| Formula | Symmetry | Case | Theory | Remark | Result | observed |
|---|---|---|---|---|---|---|
| cubic boron arsenide | F-43m, no. 216 | +1% (001) biaxial strain | GFN1-xTB (tight binding) | - | electron effective mass m* 0.36 m_e | - |
| Al | Fm-3m | - | GGA-PBE | - | average volume per atom 16.3 Å³/atom | volume = 16.60 Å³/atom (diffraction) |
| perovskite Ti3AlC | - | - | LDA | - | D(E) averaged from about 0.2 eV below to about 0.2 eV above EF 0.567 states/eV per atom | - |
| Li2CN2 (lithium carbodiimide) | I4/mmm, no. 139 | -3% (001) biaxial strain | r²SCAN | - | average volume per atom 11.1 Å³/atom | unstrained Li2CN2 (I4/mmm): volume = 11.78 Å³/atom (diffraction) |
| AlRhCu6 | P-6m2, no. 187 | - | GGA-PBEsol | - | calculated band gap 0.00 eV | - |
| Al3PAs2 | P3m1 | -2% biaxial strain in the (10-10) plane | r²SCAN | - | calculated band gap 1.52 eV | - |
| Ta3AlC | Pm-3m, no. 221 | - | GGA-PBEsol | - | D(E) averaged from about 0.2 eV below to about 0.2 eV above EF 1.320 states/eV per atom; VRH shear modulus G 16.03 GPa; isotropic Young's modulus in the Voigt–Reuss–Hill (VRH) scheme 46.97 GPa; C11 254.4 GPa; C12 204.3 GPa; C44 11.80 GPa | - |
| ZrPd2 | I4/mmm | - | GGA-PBEsol | - | E_f -0.77 eV per atom | - |
| LiBi | P4/mmm, no. 123 | - | GGA-PBEsol | - | ρ 7.767 g/cm3; average distance from each atom to its closest neighbor 3.151 Å; a-axis length 3.304 Å; lattice parameter c 4.228 Å; average Li-site bond length (12 nearest neighbors) 3.202 Å | density = 7.43 g/cm³ (tetragonal, X-ray), a = 3.368, c = 4.256 Å (CuAu (L1_0) type, room-temperature modification, 2-atom tetragonal cell) |
| HfNbC2 | P-3m1, no. 164 | - | GGA-PBEsol | - | lowest zone-centre optic mode frequency (negative when imaginary) 50.77 1/cm; e-ph resistivity at 300 K (I ∥ ab) 68.37 uOhm cm; ρph(300 K) along c 72.09 uOhm cm; λ 1.400; electronic mean free path ℓ at 300 K 2.197 nm | - |
| Li3Au | Fm-3m, no. 225 | uniaxially strained by +3% along [001] | GGA-PBEsol | doubtful: the differences between the cells may be largely numerical noise or rounding | ρ0λ averaged over transport directions 11.86 10⁻¹⁶ Ω m²; ρ0λ within the basal plane 11.85 10⁻¹⁶ Ω m²; out-of-plane (c-axis) ρλ product 11.88 10⁻¹⁶ Ω m² | - |
| CdSnSe2 | P-4m2, no. 115 | same cell size and shape as CdZnSe2 | GGA-PBEsol | - | average vF 3.752 10⁵ m/s | - |
| WHfN2 | P-6m2, no. 187 | same cell size and shape as WMoN2 | r²SCAN | doubtful | electrical resistivity at 300 K 25.4 uOhm cm | - |
| BeZnS2 | P3m1 | -2% uniaxial strain along [0001] | GGA-PBEsol | - | bulk modulus 90 GPa | - |
| TlBiS2 (thallium bismuth sulfide) | R-3m, no. 166 | 2 GPa | HSE | - | calculated smallest direct gap 0.454 eV | TlBiS2 (R-3m) at ambient pressure: band gap = 0.4 eV |
| ordered Mg0.25Zn0.75Se | I-42m, no. 121 | - | PBE+D3(BJ) | - | electron effective mass m* 0.13 m_e | - |
| TiWCN | P4/mmm, no. 123 | - | PW91 | - | D(E) averaged from about 0.2 eV below to about 0.2 eV above EF 0.455 states/eV per atom | - |
| TiAg | P4/nmm, no. 129 | - | GGA-PBEsol | - | ρ 7.882 g/cm3; average distance from each atom to its closest neighbor 2.750 Å; a-axis length 3.234 Å; lattice parameter c 6.275 Å; average Ti-site bond length (14 nearest neighbors) 2.956 Å | a = 4.11 Å (tP4) |
| Mo | Im-3m | - | r²SCAN | - | electrical resistivity at 300 K 5.4 uOhm cm | resistivity = 5.2 μΩ cm (293 K) |
| gamma-molybdenum monocarbide | - | 10 GPa | GGA-PBE | - | calculated band gap 0.00 eV | MoC (NaCl type, Fm-3m) at ambient pressure: band gap = 0 eV (a metal, no gap) |
| zinc-blende InP | F-43m | +3% uniaxial strain along [001], other dimensions held | Vashishta (force field) | - | strain-induced change in total energy 6.849 meV/atom; stress along the uniaxial loading direction (positive for tension) 2.639 GPa | - |
| vacancy-ordered double perovskite cesium hexaiodostannate | - | - | optB88-vdW | - | longitudinal wave velocity of the polycrystalline aggregate 2.163 km/s; S-wave velocity of the polycrystalline material 1.150 km/s; Debye temperature ΘD from the average sound velocity 107.2 K | - |
| C (carbon) | R-3m, no. 166 | 3 GPa | rev-vdW-DF2 | - | average volume per atom 8.4 Å³/atom | C (Fd-3m) at ambient pressure: volume = 5.67 Å³/atom (diffraction) |
| IrAgNiAl3 | P4mm, no. 99 | - | GGA-PBE | - | average volume per atom 14.2 Å³/atom | - |
| hcp lanthanum | P6_3/mmc, no. 194 | - | GGA-PBEsol | doubtful | D(E) averaged from about 0.2 eV below to about 0.2 eV above EF 1.829 states/eV per atom | - |
| ordered ZnTe0.25Se0.75 | P-43m, no. 215 | - | SCAN | doubtful: it includes the strain energy of another functional's geometry | mixing energy relative to ZnSe and ZnTe in the F-43m structure 19.39 meV/atom | - |
| ordered Hf0.25Zr0.75N | I4/mmm, no. 139 | - | MACE-MPA-0 (machine-learned potential) | without LO-TO splitting | highest-frequency Γ mode without LO–TO splitting 490 1/cm | - |
| HfPtSi | F-43m, no. 216 | under biaxial strain of +1.5% in the (111) plane, other dimensions fixed | GW (G₀W₀@PBE) | - | calculated smallest direct gap 2.324 eV | - |
| TaNi3 | I4/mmm, no. 139 | same cell size and shape as TaGa3 | r²SCAN | - | D(E) averaged from about 0.2 eV below to about 0.2 eV above EF 0.514 states/eV per atom; average vF 3.636 10⁵ m/s; largest on-site spin moment 0.079 μ_B | - |
| rutile stannic oxide | - | 1.5 GPa | LDA | - | average volume per atom 11.8 Å³/atom | SnO2 (P42/mnm) at ambient pressure: volume = 11.91 Å³/atom (diffraction) |
| CdZnSe2 | P-4m2 | - | GGA-PBEsol | without LO-TO splitting | highest-frequency Γ mode without LO–TO splitting 203 1/cm | - |
| Mo3Ag | Pm-3m | - | GGA-PBEsol | - | D(E) averaged from about 0.2 eV below to about 0.2 eV above EF 0.605 states/eV per atom; average vF 6.326 10⁵ m/s; VRH shear modulus G 97.85 GPa; isotropic Young's modulus in the Voigt–Reuss–Hill (VRH) scheme 259.1 GPa; C11 304.4 GPa; C12 215.2 GPa | - |